Simulation summary

DFT-r2SCAN run on lautite (AsCuS) (space group Pnma), +1% biaxial strain in the (001) plane finished: a = 11.45 Å, lattice parameter b = 3.807 Å, cell length c = 5.348 Å, density ρ = 4.857 g/cm³, nearest-neighbor distance averaged over all atoms = 2.275 Å, minimum first-shell distance around Cu = 2.283 Å [expt.: AsCuS (Pnma): a = 11.347, b = 3.753, c = 5.453 Å (298 K, diffraction, on the paper's own axes); unstrained AsCuS (lautite, Pna21): density 4.9 g/cm³]
DFT-PBE run on ordered Hf0.25Ti0.75O2 (space group Cmmm) finished: a = 6.622 Å, lattice parameter b = 6.666 Å, cell length c = 6.078 Å, density ρ = 5.571 g/cm³, nearest-neighbor distance averaged over all atoms = 1.976 Å
PBE+U run on CsMnTiF7 (space group Cmcm) finished: a = 6.520 Å, lattice parameter b = 11.31 Å, cell length c = 8.297 Å
DFT-PBEsol run on GeSb2SeTe3, sheet finished: a = 4.129 Å, nearest-neighbor distance averaged over all atoms = 2.913 Å, thickness between the outermost atoms = 10.63 Å